Computed values

* tetragonal WGe2 in I4/mmm, (1 0 1) slab, 9.2-Å-thick slab: r2SCAN meta-GGA density of states within about 0.2 eV of the Fermi energy 0.388 states/eV per atom
* Y2Rh2Zn in C2/c, (100) surface, 4.8 Å film: DFT (PBEsol) density of states within about 0.2 eV of the Fermi energy 0.671 states/eV per atom
* MnP-type ZrTe in Pnma: WC density of states within about 0.2 eV of the Fermi energy 0.435 states/eV per atom
* Mn3P, (001) film, about 9 Å thick, with Cr for the outermost Mn: DFT (PBEsol) (remark: doubtful) density of states within about 0.2 eV of the Fermi energy 0.895 states/eV per atom, electron spin polarization in an energy window around E_F 3.74 %, largest local magnetic moment (spin contribution) 2.365 Bohr magnetons
* TiCu2Ga in Fm-3m, (110) surface, 4.2 Å film: r2SCAN meta-GGA density of states within about 0.2 eV of the Fermi energy 0.849 states/eV per atom
* tetragonal Hf2NbAg in P4/mmm, (1 1 0) slab, 4.8-Å-thick slab: DFT (PBEsol) density of states within about 0.2 eV of the Fermi energy 1.270 states/eV per atom
* ScPdCu in Cmcm, (100) surface, 4.2 Å film: r2SCAN meta-GGA density of states within about 0.2 eV of the Fermi energy 0.674 states/eV per atom
* Hf2TaAu in P4/mmm, (110) surface, 7.1 Å film: r2SCAN meta-GGA density of states within about 0.2 eV of the Fermi energy 0.947 states/eV per atom
* monoclinic Zr2TiSe3Te3 in Cm, two-dimensional (2D) nanosheet, 2 ML: r2SCAN+D3(BJ)+SOC density of states within about 0.2 eV of the Fermi energy 0.215 states/eV per atom
* monoclinic Mo3IrPt2 in P2/m, (1 0 0) slab, 9.7-Å-thick slab: DFT (PBEsol) density of states within about 0.2 eV of the Fermi energy 0.812 states/eV per atom
* tetragonal NdCoAsO in P4/nmm: r2SCAN meta-GGA density of states within about 0.2 eV of the Fermi energy 1.215 states/eV per atom, electron spin polarization in an energy window around E_F 84.81 %, largest local magnetic moment (spin contribution) 2.811 Bohr magnetons; vs observed: ordered moment = 1.39 μB (tetragonal ZrCuSiAs type, for Nd, 0.3 K, powder neutron diffraction)
* tetragonal RuCo2GeSi2 in P4mm, (1 1 0) slab, 6.1-Å-thick slab: DFT (PBEsol) density of states within about 0.2 eV of the Fermi energy 0.533 states/eV per atom, largest local magnetic moment (spin contribution) 0.000 Bohr magnetons
* cubic Y6In2C in Fm-3m: HISS density of states within about 0.2 eV of the Fermi energy 0.745 states/eV per atom
* orthorhombic In2Te in Cmcm: r2SCAN+SOC density of states within about 0.2 eV of the Fermi energy 0.354 states/eV per atom
* rhombohedral FeNi6 in R-3, (10-11) slab, 4.1-Å-thick slab: r2SCAN meta-GGA density of states within about 0.2 eV of the Fermi energy 0.771 states/eV per atom, largest local magnetic moment (spin contribution) 3.147 Bohr magnetons
* Ca4LaSe5, (001) slab, ~15 Å thick ({100} of the parent cubic lattice): SG4 density of states within about 0.2 eV of the Fermi energy 0.159 states/eV per atom
* TiMo2Ga2 in P4/mbm: HSE06 hybrid DFT density of states within about 0.2 eV of the Fermi energy 0.206 states/eV per atom
* cubic La2IrPd in Fm-3m: DFT (PBEsol) density of states within about 0.2 eV of the Fermi energy 0.634 states/eV per atom, Fermi-surface average of v_F 5.401 10⁵ m/s
* tetragonal Zr2TaFe in P4mm, (1 1 0) slab, 4.4-Å-thick slab: r2SCAN meta-GGA density of states within about 0.2 eV of the Fermi energy 0.964 states/eV per atom, electron spin polarization in an energy window around E_F -0.26 %, largest local magnetic moment (spin contribution) 1.912 Bohr magnetons
* Y2Ga2Se in R-3m: DFT (PBEsol) density of states within about 0.2 eV of the Fermi energy 0.247 states/eV per atom, G_H 55.20 GPa, Young's modulus E in the Hill approximation 134.7 GPa, single-crystal elastic constant C11 178.9 GPa, single-crystal elastic constant C12 44.04 GPa, single-crystal elastic constant C13 48.08 GPa
* trigonal Ta2WMoC4 in P3m1, (11-20) slab, 7.4-Å-thick slab: r2SCAN meta-GGA density of states within about 0.2 eV of the Fermi energy 0.499 states/eV per atom
* orthorhombic UPb2 in Cmmm, (1 0 0) slab, 4.5-Å-thick slab: PBEsol+SOC density of states within about 0.2 eV of the Fermi energy 1.933 states/eV per atom, largest local magnetic moment (spin contribution) 1.263 Bohr magnetons, largest magnitude of the atomic orbital moment μ_L 1.216 Bohr magnetons
* Y2Pd2In in P4/mbm: r2SCAN+SOC (remark: doubtful) density of states within about 0.2 eV of the Fermi energy 0.444 states/eV per atom
* monoclinic NbW4S5Se5 in Cm, two-dimensional (2D) nanosheet, 1 monolayer: r2SCAN+D3(BJ) (remark: doubtful: the average over energy may be far from the value at the Fermi level itself, and can even change the other way) density of states within about 0.2 eV of the Fermi energy 0.276 states/eV per atom
* WRhPtNi in I-4m2, (100) surface, 9.5 Å film: r2SCAN-L density of states within about 0.2 eV of the Fermi energy 1.013 states/eV per atom
* trigonal CoCu2Al3 in P3m1, (11-20) slab, 4.1-Å-thick slab: DFT (PBEsol) density of states within about 0.2 eV of the Fermi energy 0.669 states/eV per atom, electron spin polarization in an energy window around E_F -31.52 %, largest local magnetic moment (spin contribution) 1.388 Bohr magnetons
* tetragonal TiNi3 in I4/mmm, (1 0 0) slab, 7.1-Å-thick slab: DFT (PBEsol) density of states within about 0.2 eV of the Fermi energy 0.942 states/eV per atom
* ScCuB in Cmcm, (100) surface, 3.4 Å film: GAM density of states within about 0.2 eV of the Fermi energy 1.009 states/eV per atom
* tetragonal Fe5Co3PtNi in P4mm, (1 1 0) slab, 5.8-Å-thick slab: HSE06 hybrid DFT density of states within about 0.2 eV of the Fermi energy 0.225 states/eV per atom, electron spin polarization in an energy window around E_F 28.17 %, largest local magnetic moment (spin contribution) 3.487 Bohr magnetons
* hexagonal Ni3C in P6322, (11-20) slab, 9.0-Å-thick slab: HISS density of states within about 0.2 eV of the Fermi energy 0.356 states/eV per atom
* tetragonal HfTiCu in P4/nmm, (0 0 1) slab, 10.6-Å-thick slab: DFT (PBEsol) density of states within about 0.2 eV of the Fermi energy 1.332 states/eV per atom
* trigonal WCr3Al2C2 in P3m1, (11-20) slab, 7.2-Å-thick slab: HSE06 hybrid DFT density of states within about 0.2 eV of the Fermi energy 0.189 states/eV per atom, electron spin polarization in an energy window around E_F -0.38 %, largest local magnetic moment (spin contribution) 2.658 Bohr magnetons